First-principles data

CoAgSi2As2 [R3m, No. 160] | DFT (PBEsol) | density of states within about 0.2 eV of the Fermi level 0.446 states/eV per atom
rutile-type SiO2 | HSE06@PBE | calculated band gap 7.15 eV; vs measured: optical gap 8.75 eV (single crystal, 290 K, optical absorption threshold)
ZrGeO4 [P21, No. 4] | DFT (PBE) (remark: doubtful: it includes the strain energy of another functional's geometry) | energy of formation -2.33 eV/atom
KSnH3 [Pm-3m, No. 221] | DFT (PBEsol) | energy of formation 0.04 eV/atom
Li2TaNbO6 [R3, No. 146], (0001)-plane biaxial strain: +0.8% | PBEsol0 | calculated smallest direct gap 5.713 eV
ZrHf3O8 [P2/m] | vdW-DF-cx | hole mass (harmonic mean over directions) 1.998 m_e
CuZnAsF [P3m1, No. 156], at a pressure of 6 GPa | r2SCAN meta-GGA | volume 15.8 Å³/atom
KYSn2O6 [P4/mmm, No. 123] | DFT (PBEsol) | shear modulus (Hill average) 88.88 GPa | Young's modulus (Hill average) 224.8 GPa | elastic constant C11 301.6 GPa | elastic constant C12 79.62 GPa | elastic constant C13 87.70 GPa
Rb5PI2 [P4/mmm, No. 123], at a pressure of 0.5 GPa | PET-OMAD-S+D3(BJ) (machine-learned potential) | volume 47.7 Å³/atom
Zr2SiGe [Pmmm, No. 47] | DFT (PBEsol) | density 6.482 g/cm³ | mean distance to the nearest neighbour 2.732 Å | lattice constant a 3.809 Å | lattice constant b 3.918 Å | lattice constant c 4.861 Å | mean distance from the Zr site to its 12 nearest neighbours 2.980 Å
Co2GeSi [P21, No. 4] | LAK | calculated band gap 0.00 eV
NbMo2ReS8 [Imm2, No. 44], (010)-plane biaxial strain: -0.75% | PBE+D3(BJ) | lattice constant a 3.137 Å | lattice constant b 24.24 Å | lattice constant c 5.435 Å | density 5.845 g/cm³ | mean distance to the nearest neighbour 2.394 Å | shortest distance from S to its first shell of neighbours 2.385 Å
MgZnO2 [P3m1, No. 156] | revPBE (remark: doubtful: it includes the strain energy of another functional's geometry) | energy relative to the Cmmm (form 1) structure -17.99 meV/atom
La2ZnSnO6 [P4/mmm] | DFT (PBE) | hole mass (harmonic mean over directions) 0.729 m_e
NbMoS4 [Cm, No. 8] | GFN1-xTB (tight binding) (remark: doubtful: it relaxed to a cell whose proportions differ from the given one's by over 8%) | bulk modulus 49 GPa
NbW4Ge3Si7 [Cm, No. 8] | PET-OMat-S (machine-learned potential) | energy of formation -0.23 eV/atom
BaSrZrTiO6 [Pmm2, No. 25], (001)-plane biaxial strain: +1.5% | r2SCAN meta-GGA | energy relative to the unstrained cell 6.036 meV/atom | mean in-plane stress, positive in tension 4.659 GPa
CoNiCu2 [P4mm], -3.6% biaxial strain in the (001) plane | EAM (force field) | energy relative to the unstrained cell 19.11 meV/atom | mean in-plane stress, positive in tension -8.096 GPa
ZrSnTe4 [P2/m], +2% uniaxial strain along [001] | PBE+D3(BJ) | lattice constant a 6.286 Å | lattice constant b 3.905 Å | lattice constant c 7.498 Å | density 6.500 g/cm³ | mean distance to the nearest neighbour 2.909 Å | shortest distance from Te to its first shell of neighbours 2.888 Å
Ba4Zr3SnO12 [P4/mmm], -1% biaxial strain in the (001) plane | DFT (PBEsol) | mean electron mass 0.58 m_e
TaNbN2 [P3m1, No. 156] | DFT (PBEsol) | lattice constant a 3.139 Å | lattice constant c 6.017 Å | density 9.765 g/cm³ | mean distance to the nearest neighbour 1.971 Å
CdZn3S2Te2 [P-4m2, No. 115] | DFT (PBE) | volume 26.0 Å³/atom
Cs2Cu2Br5I [Fmm2, No. 42] | PET-OMat-S (machine-learned potential) | volume 34.6 Å³/atom
La3PrO4Cl4 [I4mm, No. 107] | DFT (PBE) | largest spin moment on one atom 1.895 μB